r2SCAN+D3 run on LuNi (Pnma) finished: volume = 18.1 Å³/atom
PBE+D3 run on zircon-type terbium(III) phosphate finished: volume = 12.2 Å³/atom; vs experiment: volume 12.13 Å³/atom (diffraction)
DFT-PBE run on antifluorite Na2S (Fm-3m) finished: volume = 23.6 Å³/atom; vs experiment: volume 23.39 Å³/atom (diffraction)
optB88-vdW run on Fe4O5 (Cmcm) finished: volume = 9.8 Å³/atom; vs experiment: volume 9.94 Å³/atom (diffraction)
PBE0 run on PbVO5SeF (#61) finished: volume = 14.9 Å³/atom; vs experiment: volume 14.46 Å³/atom (293 K, diffraction)
DFT-PBE run on IrGe (#62) finished: volume = 16.1 Å³/atom; vs experiment: volume 15.37 Å³/atom (diffraction)
r2SCAN+rVV10 run on Cr23C6 (Fm-3m) finished: volume = 10.3 Å³/atom; vs experiment: volume 10.41 Å³/atom (diffraction)
r2SCAN+D3 run on tetradymite-type Sb2Te2Se (R-3m) finished: volume = 31.0 Å³/atom; vs experiment: volume 30.32 Å³/atom (302 K, diffraction)
optB86b-vdW run on tetragonal sodium tetrathioantimonate (#114) finished: volume = 22.9 Å³/atom; vs experiment: volume 23.39 Å³/atom (diffraction)
DFT (LDA) run on scheelite-type strontium molybdate(VI) (#88) finished: volume = 13.7 Å³/atom; vs experiment: volume 14.55 Å³/atom (diffraction)
PBEsol, at 300 K with vibrations, on the crystal relaxed again in that run on YAG (yttrium aluminium garnet) finished: volume = 10.9 Å³/atom; vs experiment: volume 10.82 Å³/atom (296 K, diffraction)
B3LYP run on Li2In2SiSe6 (Cc) finished: volume = 27.6 Å³/atom; vs experiment: volume 25.07 Å³/atom (296 K, diffraction)
r2SCAN, at 300 K with vibrations run on α-MnS (Fm-3m) finished: volume = 17.5 Å³/atom; vs experiment: volume 17.82 Å³/atom (diffraction)
r2SCANh run on rutile iron difluoride finished: volume = 12.0 Å³/atom; vs experiment: volume 12.17 Å³/atom (diffraction)
revTPSS run on scheelite-type CaMoO4 (I41/a) finished: volume = 13.0 Å³/atom; vs experiment: volume 12.99 Å³/atom (298 K, diffraction)
MS2 run on clathrate-I Cu3Ba4Ge20 finished: volume = 22.0 Å³/atom; vs experiment: volume 22.53 Å³/atom (diffraction)